compound  space group  case  theory  remark  result  experiment
rhombohedral MnO (manganous oxide)  R-3m, #166  substitutional nitrogen impurity at the oxygen site, 1 in 14  PW91  doubtful: it includes the strain energy of another functional's geometry  substitution energy E_sub 2.80 eV  -
tetragonal AgAu intermetallic  P4/mmm, #123  (101) facet, 7.0 Å film  GGA-PBEsol  -  D(E) averaged from about 0.2 eV below to about 0.2 eV above E_F 0.271 states/eV per atom  -
NbH (niobium monohydride)  -  (001) surface slab, about 8 Å thick, with Cl for the outermost H  GGA-PBEsol  -  vacuum work function 4.15 eV  -
orthorhombic CdMnTe2 (cadmium manganese telluride)  Cmmm, #65  -  DFT-LDA  doubtful  largest local spin magnetic moment μ_spin 4.550 Bohr magnetons  -
trigonal AgInSn intermetallic  P3m1, #156  (11-20) facet, 6.9 Å film  r2SCAN meta-GGA  -  D(E) averaged from about 0.2 eV below to about 0.2 eV above E_F 0.305 states/eV per atom  -
monoclinic Ga10P8SbAs  Pm, #6  -  SCAN  -  average electron effective mass 0.10 m0  -
wurtzite beryllium monoxide (11-20) surface  -  10.8 Å film  GGA-PBEsol  -  E_surf 1.59 J m-2  -
rhombohedral Si2CGe (11-20) surface  R3m, #160  6.7 Å film  GGA-PBEsol  -  vacuum work function 4.54 eV  -
alpha-trisilicon tetranitride  P31c, #159  substitutional cerium impurity at the silicon site (site 2 of 2), 1 in 12  DFT-LDA  -  computed largest spacing between adjacent energy levels near the Fermi level 1.849 eV; computed energy separation between the highest filled and lowest empty states 1.849 eV  undoped Si3N4 (P31c): optical gap 5.6 eV (powder, diffuse reflectance edge)
tetragonal RbKNb2O6 (rubidium potassium niobium oxide)  P4/mmm, #123  -  MACE-MPA-0 (machine-learned potential)  -  cell volume per atom 13.6 Å^3/atom  -
trigonal ordered GaSe0.5S0.5  P3m1, #156  freestanding sheet, 1 layer  DFT-LDA  doubtful  ionisation energy 6.30 eV  -
GaN (gallium mononitride)  -  -  GGA-PBEsol  -  mean electronic dielectric constant ε_∞ 5.907; n_∞ (orientational average) 2.430  electronic permittivity 5.5, refractive index 2.33
orthorhombic In3GaPSb3  Amm2, #38  -  GGA-PBEsol  -  cell volume per atom 30.7 Å^3/atom  -
tetragonal CaHBr (calcium hydride bromide)  P4/nmm, #129  freestanding sheet, 1 layer  PBE+D3(BJ)  -  vertical distance between the top and bottom atoms 5.324 Å; lattice parameter along the a axis 3.785 Å  -
monoclinic BiSb5Te9  Cm, #8  freestanding sheet, 2 layers  PBE+D3(BJ)  -  ionisation energy 4.72 eV  -
monoclinic TeSe5 (100) surface  C2, #5  10.5 Å film  GGA-PBEsol  -  ionisation energy 5.71 eV  -